First-principles data

Within DFT (r2SCAN), barium hydroxide (Ba(OH)2) (space group P-3m1) is found to have an atomic volume of 15.3 Å3/atom. In experiments on Ba(OH)2 (P21/c), the volume is 12.35 Å³/atom (10 K, diffraction).

BaAuGa3 (space group I4mm) was studied in DFT (r2SCAN), where its atomic volume equals 22.6 Å3/atom.

Within r2SCAN+rVV10, CuScS2 (space group P3m1) is found to have an atomic volume of 17.9 Å3/atom. Measurements on CuScS2 (P3m1) find a volume of 18.40 Å³/atom (diffraction).

Within DFT (r2SCAN), CaZnSi5As (space group P-3m1) is found to have an atomic volume of 20.8 Å3/atom.

Mg3Zr (space group P-3m1) was studied in DFT (r2SCAN), where its atomic volume equals 23.0 Å3/atom.

Ca2IrGaC6 (space group Pmmm) was studied in DFT (r2SCAN), where its atomic volume equals 13.8 Å3/atom.

Ba5Te2O11 (space group Immm) was studied in r2SCAN+rVV10, where its atomic volume equals 16.5 Å3/atom.

BaTm2O4 (space group Pnma) was studied in DFT (r2SCAN), where its atomic volume equals 14.9 Å3/atom.

Within DFT (r2SCAN), Sc6Cu16Al7 (space group Fm-3m) is found to have an atomic volume of 14.5 Å3/atom.

La2NiSb (space group Pnma) was studied in r2SCAN+rVV10, where its atomic volume equals 27.6 Å3/atom.

Within DFT-PBE, NaCoS2 (space group P-3m1) is found to have an atomic volume of 16.4 Å3/atom.

Within DFT-PBE, CsRh2Si2 (space group I4/mmm) (spin polarisation off) is found to have an atomic volume of 24.7 Å3/atom.